Calculated properties

RaS3Sr2 (P-3m1) was studied in PET-MAD-S 1.6 (machine-learned potential), where its average volume per atom equals 30.2 Å³ per atom.
CFeSe2Ta (P3m1) was studied in r²SCAN+rVV10, where its average volume per atom equals 15.7 Å³ per atom.
Within PBEsol+SOC, δ-AuSn (P63/mmc) (+3% uniaxial strain along [1-100]) is found to have an average volume per atom of 22.5 Å³ per atom. Experiment gives unstrained AuSn (P63/mmc) a volume of 22.35 Å³/atom (diffraction).
Ca2NO3Ta (Cmcm) was studied in DFT-r2SCAN, where its average volume per atom equals 13.6 Å³ per atom.
CrB-type BTa was studied in rev-vdW-DF2, where its average volume per atom equals 11.2 Å³ per atom. As measured, it has a volume of 11.21 Å³/atom (diffraction).
Within PET-MAD-S 1.6 (machine-learned potential), tetragonal F2Zn is found to have an average volume per atom of 11.5 Å³ per atom. Experimentally, it has a volume of 11.56 Å³/atom (diffraction).
HfN2W (P-6m2) was studied in PET-OMAD-S (machine-learned potential), where its average volume per atom equals 12.4 Å³ per atom.
Within DFT-r2SCAN, Br4CsI2KTe (I-4m2) is found to have an average volume per atom of 39.6 Å³ per atom.
CdCu2S2Se2Sn (C2) (+1.5% biaxial strain in the (001) plane) was studied in SOGGA, where its average volume per atom equals 22.3 Å³ per atom.
InAl2SbAs2 (Immm) was studied in DFT-PBEsol, where its average volume per atom equals 21.5 Å³ per atom.
Cs2KMoF6 (Fm-3m) was studied in DFT (LDA), where its average volume per atom equals 17.8 Å³ per atom.
Within WC, Ag8Ni (I4/mmm) is found to have an average volume per atom of 16.2 Å³ per atom.
GaPtSrY (Amm2) was studied in DFT-PBEsol, where its average volume per atom equals 25.2 Å³ per atom.
Within DFT-r2SCAN, Hg4Se3Te (R3m) (-1.2% biaxial strain in the (11-20) plane) is found to have an average volume per atom of 30.6 Å³ per atom.
Within DFT-r2SCAN, HfTa3CN3 (P3m1) is found to have an average volume per atom of 10.9 Å³ per atom.
Within DFT-PBEsol, Cd2HgTe4Zn (Pmm2) is found to have an average volume per atom of 32.6 Å³ per atom.
Within DFT-r2SCAN, GeN8Sn3Zn4 (P1) (at 5 GPa) is found to have an average volume per atom of 12.5 Å³ per atom.
MoNNb (P4/nmm) was studied in vdW-DF3-opt2, where its average volume per atom equals 12.4 Å³ per atom.
AgCaO4P (I-4) was studied in vdW-DF-cx, where its average volume per atom equals 16.4 Å³ per atom.
Mg2B (R-3m) was studied in BLYP, where its average volume per atom equals 16.2 Å³ per atom.
Cu5Pt (P4/mmm) was studied in SG4, where its average volume per atom equals 12.1 Å³ per atom.
Within GFN1-xTB (tight binding), Pt2S2Se4Ti (P3m1) (-1.5% biaxial strain in the (0001) plane) (remark: doubtful: it relaxed to a cell whose proportions differ from the given one's by over 8%) is found to have an average volume per atom of 17.7 Å³ per atom.
Within PET-OMat-S (machine-learned potential), GaInN4Sc2 (Amm2) (-3.6% uniaxial strain along [100]) is found to have an average volume per atom of 14.1 Å³ per atom.
CuLa6Ni3 (Amm2) was studied in DFT-r2SCAN, where its average volume per atom equals 26.3 Å³ per atom.